Simulation summary

AlGaIn2Se4 in C2 | DD-RSH-CAM+SOC | calculated bandgap 1.93 eV
CdZn3Ca4Si4 in Imm2 | vdW-DF-C09 (remark: doubtful: it includes the strain energy of another functional's geometry) | energy of mixing ΔE_mix (reference states: CaZnSi and CaCdSi, both in space group P63/mmc) 10.40 meV/atom
AuCuSb in F-43m | HSE06 hybrid DFT | electronic density of states near the Fermi level (within about 0.2 eV) 0.296 states/eV per atom | avg. Fermi velocity v_F 11.12 10⁵ m/s
NiRu2W in I4/mmm | SCAN | electronic density of states near the Fermi level (within about 0.2 eV) 1.026 states/eV per atom | avg. Fermi velocity v_F 4.044 10⁵ m/s
Ni3CoLa4Ca2 in Cm, biaxially strained by -1% in the (001) plane | vdW-DF3-opt1 | electronic density of states near the Fermi level (within about 0.2 eV) 0.876 states/eV per atom
InGa4P4Sb in R3m | PET-MAD-S 1.6 (machine-learned potential) | G_Hill 38.35 GPa | VRH Young's modulus 96.89 GPa | elastic stiffness coefficient c11 124.9 GPa | elastic stiffness coefficient c12 41.61 GPa | elastic stiffness coefficient c13 34.37 GPa | elastic stiffness coefficient c33 143.7 GPa
MgRu2ZnGa2 in P-3m1 | HSE06 hybrid DFT | formation energy from the elements -0.26 eV atom⁻¹
L12-ordered CuAu3, +3.6% shear deformation between [110] and [001] | WC | energy relative to the unstrained structure 2.547 meV/atom | shearing stress (τ) 1.623 GPa
MoYB4 in P6/mmm | DFT (PBEsol) | V/N 9.9 A^3/atom [experiment: MoYB4 (Pbam): volume = 10.51 Å³/atom (diffraction)]
O in P42/mnm, at 1.5 GPa | mTASK | maximum atom-resolved spin moment 0.849 μB
CdAl2Se4 in I-42m | HSE06 hybrid DFT | formation energy from the elements -0.94 eV atom⁻¹
Rh6AlHf2Sc3 in Immm | DFT (PBEsol) | lowest q = 0 optical phonon frequency ν_opt (minus sign if imaginary) 87.02 cm^-1
tetragonal platinum monosulfide | PBEsol on HSE06 bands + spin-orbit coupling | directionally averaged electron mobility at 300 K 388.9 cm² V⁻¹ s⁻¹ | 300 K electron mobility parallel to the basal plane 265.7 cm² V⁻¹ s⁻¹ | c-axis electron mobility μ_n (300 K) 635.4 cm² V⁻¹ s⁻¹
Cu3Ag2Pt in P2/m | BLYP | formation energy from the elements 0.00 eV atom⁻¹
Lu2CaO4 in Fd-3m | AM05 | electron band mass 0.40 m₀
CdPb3SeTe3 in Amm2 | HSE06 hybrid DFT | V/N 33.5 A^3/atom
FrPtF6 in R-3m | DFT (PBEsol) | bulk modulus 10 GPa
GaAl3P2Sb2 in C2 | r2SCAN meta-GGA | calculated bandgap 1.46 eV
SnV3N in Pm-3m | PET-OMAD-S (machine-learned potential) | polycrystalline longitudinal sound velocity 6.434 km s⁻¹ | isotropic aggregate V_S 3.360 km s⁻¹ | Debye temperature from elastic constants 482.0 K
BiAgSr in I4_1md | r²SCAN+D3(BJ) | V/N 30.8 A^3/atom [experiment: BiAgSr (P63/mmc): volume = 29.10 Å³/atom (diffraction)]
NbHf3C2Si2 in P3m1 | PET-OMat-S (machine-learned potential) | V/N 15.2 A^3/atom
Ca3AsBr3 in Pm-3m | r2SCAN meta-GGA | lattice constant a 5.928 angstrom | density ρ 3.466 g/cm^3 | mean NN distance 2.964 angstrom [experiment: a = 5.91 Å]
SrCsCO3F in P-6m2, biaxially strained by +1.5% in the (11-20) plane | r2SCAN meta-GGA | relative change in the (11-20) interplanar spacing -1.038 %
Pt3Zn5 in Cmmm | r2SCAN meta-GGA | resistivity ρ at 300 K 10.6 μΩ-cm
PdCaF6 in Fm-3m | DFT (PBEsol) | G_Hill 22.14 GPa | VRH Young's modulus 59.08 GPa | elastic stiffness coefficient c11 148.6 GPa | elastic stiffness coefficient c12 14.71 GPa | elastic stiffness coefficient c44 8.17 GPa
rutile tungsten dioxide in P4_2/mnm, biaxially strained by -0.5% in the (100) plane | DFT (PBEsol) | V/N 10.9 A^3/atom [experiment: unstrained WO2 (P21/c): volume = 11.09 Å³/atom (diffraction)]
B2NP in P-4m2, at 4 GPa | DFT (PBEsol) (remark: without LO-TO splitting) | top zone-centre optical mode 926 cm^-1
Y2PBi in P4/nmm | PET-MAD-S 1.6 (machine-learned potential) | formation energy from the elements -1.11 eV atom⁻¹
VMoN in Imma, on the lattice of TiMoN | r²SCAN+SOC | electronic density of states near the Fermi level (within about 0.2 eV) 0.545 states/eV per atom
V2TiSiC4 in P3m1, +0.75% uniaxial strain along [0001] | MACE-MPA-0 (machine-learned potential) (remark: without LO-TO splitting) | top zone-centre optical mode 574 cm^-1
AlMgZr2 in Pmmm | DFT (PBEsol) | resistivity ρ at 300 K 32.0 μΩ-cm
ZrLiCsF6 in P312 | DFT-LDA | direction-averaged hole mass m_h (harmonic mean) 1.956 m₀